Calculated properties

Crystal, Symmetry, lab value, Method, Result
orthorhombic BeB2C2, #59, -, r²SCAN, electronic dielectric constant 8.17; ε_0 − ε_∞ 1.87; index of refraction (n) 2.86; optical birefringence 0.574; sub-bandgap reflectance 0.232; electronic polarizability 6.54 Å³ per formula unit
Ag2Cu3F8, C2/m, -, HSE06, electronic dielectric constant 2.55; index of refraction (n) 1.60; optical birefringence 0.100; sub-bandgap reflectance 0.053; electronic polarizability 14.5 Å³ per formula unit
rhombohedral carbon oxysulfide, #160, "COS (R3m): refractive index = 1.574 (film, at 670 nm, 50 K, two-angle laser interferometry)", r²SCAN and r²SCAN+rVV10, electronic dielectric constant 2.53; ε_0 − ε_∞ 0.19; index of refraction (n) 1.59; optical birefringence 0.366; sub-bandgap reflectance 0.052; electronic polarizability 4.91 Å³ per formula unit
monoclinic ZrPN3, #15, -, HSE06, electronic dielectric constant 6.15; index of refraction (n) 2.48; optical birefringence 0.172; sub-bandgap reflectance 0.181; electronic polarizability 8.33 Å³ per formula unit
orthorhombic tantala, #59, "Ta2O5 (phase not stated): electronic permittivity = 4.84 (refractive index squared), refractive index = 2.24 (single crystal, at 514.5 nm)", HSE06, electronic dielectric constant 4.36; index of refraction (n) 2.09; optical birefringence 0.259; sub-bandgap reflectance 0.124; electronic polarizability 12.2 Å³ per formula unit
Sr4Hf3O10, I4/mmm, -, HSE06, electronic dielectric constant 3.74; index of refraction (n) 1.94; optical birefringence 0.006; sub-bandgap reflectance 0.102; electronic polarizability 28.1 Å³ per formula unit
orthorhombic silver tetraiodozincate, #31, -, HSE06, electronic dielectric constant 4.30; index of refraction (n) 2.07; optical birefringence 0.048; sub-bandgap reflectance 0.122; electronic polarizability 30.4 Å³ per formula unit
KCeF4, Pnma, -, HSE06, electronic dielectric constant 2.30; index of refraction (n) 1.52; optical birefringence 0.044; sub-bandgap reflectance 0.042; electronic polarizability 6.72 Å³ per formula unit